* K4BaV6O18 [R3c]: r2SCAN shear modulus 15.2 GPa, elastic modulus 38.7 GPa, Poisson's ratio (μ) 0.27, ρ_calc 2.95 g/cm^3, B 28.0 GPa, universal anisotropy index A^U 0.15
* jarandolite CaB3O4(OH)3: r2SCAN V/N 8.7 Å³/atom; vs measured: volume = 8.75 Å³/atom (diffraction)
* monoclinic Na3Mn2Te4 [No. 15]: r²SCAN+rVV10 average partial charge on sodium by Bader partitioning 0.85 e, average partial charge on manganese by Bader partitioning 0.89 e, average partial charge on tellurium by Bader partitioning -1.08 e
* triclinic RbTl2MnI6 [No. 1]: r²SCAN+U+rVV10 abs(CQ) for Mn 15.2 MHz, position of the highest-frequency peak in the manganese NQR spectrum 4.46 MHz
* hexagonal ScAl3 [No. 194]: r2SCAN Im ε_inter at ħω = 3 eV 21, Im ε_inter at ħω = 5 eV 12
* cubic InCr2Te4 [No. 227]: r²SCAN+rVV10 m(In) 0.05 μ_B, m(Cr) 3.43 μ_B, m(Te) -0.13 μ_B
* rhombohedral Ti4WC4N [No. 166]: r2SCAN Im ε_inter at ħω = 0.5 eV 74, Im ε_inter at ħω = 0.75 eV 39, Im ε_inter at ħω = 1 eV 23, Im ε_inter at ħω = 1.25 eV 14, Im ε_inter at ħω = 1.5 eV 9.9, Im ε_inter at ħω = 2 eV 8.4
* Y2Sc [Cm]: r2SCAN nearest-neighbour bond length d(Y–Sc) 3.40 Å, nearest-neighbour Sc–Sc distance 3.44 Å, nearest-neighbour Y–Y distance 3.47 Å